DFT results

Within r2SCAN, the (10-10) surface of AlTi4N4 [P63/mmc] is found to have a surface energy σ of 2.60 J m-2. RuZn3H [Imma] was studied in r2SCAN, where its volume equals 11.4 Å3/atom. Within r2SCAN, the Ba₂Th₃Sn₃C(101̄2) surface [P6₃/mcm, hexagonal] is found to have a surface energy σ of 0.63 J m-2. Within r2SCAN, Mg₂Ti₃Pd₂₃ [R3̄m, rhombohedral] is found to have a volumetric mass density of 10.49 g/cc, an energy relative to competing phases of 18 meV per atom, a cohesive energy per atom of 4.43 eV atom⁻¹ and a DOS(E_F) of 0.73 per eV per atom. Within r2SCAN, the Sr₂BiVO₆(010) surface [Cmc2₁, orthorhombic] is found to have a surface energy σ of 0.58 J m-2. Within HSE06, AgAl₅Se₅S₃ [P4̄3m, cubic] is found to have a theoretical E_g^dir of 2.29 eV, a theoretical E_g^SOC of 2.18 eV, a volumetric mass density of 4.23 g/cc and an energy relative to competing phases of 31 meV per atom. Re₅Tc₂CN₂ [P6̄m2, hexagonal] was studied in r2SCAN, where its shear modulus G equals 230 GPa and its E equals 579 GPa. InAlO3 [C2/m] was studied in PBEsol, where its volumetric mass density equals 5.34 g/cc and its energy relative to competing phases equals 60 meV per atom. Within r2SCAN, the (101) surface of LaB2C2 [P4/mbm] is found to have a surface energy σ of 1.70 J m-2. Within HSE06, K₃Ca₁₂Bi₄Se₃I₃Br₆ [Pm3̄n, cubic] is found to have a theoretical E_g^dir of 2.26 eV. Within HSE06, CaAl₂S₄ [Fddd, orthorhombic] is found to have a theoretical band-gap energy of 4.58 eV. When it is measured, the band gap is 4.83 eV (single crystal, 13 K, optical absorption). Within r2SCAN, Sc₂MoSi₂ [C2/m, monoclinic] is found to have a bulk modulus B_0 of 118 GPa. Ca₂Y₄NiGaGe₄ [P2₁/m, monoclinic] was studied in r2SCAN, where its bulk modulus B_0 equals 70 GPa. MoGaGe [P3212] was studied in r2SCAN, where its bulk modulus B_0 equals 175 GPa. the 2H-LiNbS₂(0001) surface [P6₃/mmc, hexagonal] (against: TiO2) was studied in r²SCAN+rVV10, where its E_vac − E_VBM (semilocal DFT) equals 1.73 eV and its electron affinity (semilocal DFT) equals 0.92 eV. GeAs [P-3m1] was studied in r2SCAN, where its formation energy from the elements equals 0.07 eV atom⁻¹. The (0001) surface of CsTh2Te3 [P-3m1] was studied in r2SCAN, where its surface energy σ equals 0.33 J m-2. Within r²SCAN+U ΔSCF, scaled to measurement, BaLuHO2 [Imma] is found to have a predicted lowest Ce³⁺ 4f → 5d excitation energy of 1.90 eV. Within r²SCAN+rVV10, the Tl₃ZnCl₅(112) surface [I4/mcm, tetragonal] is found to have a surface energy σ of 0.28 J m-2. Within r²SCAN+U+rVV10, Ba6Ca2La6AgW6O36 [P-1] (remark: the magnetic order is undecided) is found to have a maximum local magnetic moment of 0.44 Bohr magnetons, a magnetisation μ_0M of 0.01 T and an energy by which FM order is favored over the best competing order of 0.0 meV per magnetic atom. Within r2SCAN, the Ti₆MnCu₄Cd₂(001) surface [I4/mmm, tetragonal] (no spin) is found to have a work function φ of 3.53 eV. Within r2SCAN, orthorhombic MnNiSi is found to have a formation energy from the elements of -0.53 eV atom⁻¹. The (11-1) surface of PbTiSnO6 [P-1] was studied in band alignment in G0W0 (on r²SCAN's bands) (remark: about 0.7 eV more on a face of like energy), where its G0W0 ionization potential of the most stable surface equals 8.42 eV and its depth of the G0W0 quasiparticle conduction band edge below the vacuum level equals 5.35 eV. Ba₇Ta₈O₂₄ [Pm3̄m, cubic] (compare: mixture) was studied in RPBE, where its RPBE equilibrium volume equals 14.39 Å3/atom and its RPBE formation energy equals -2.712 eV atom⁻¹.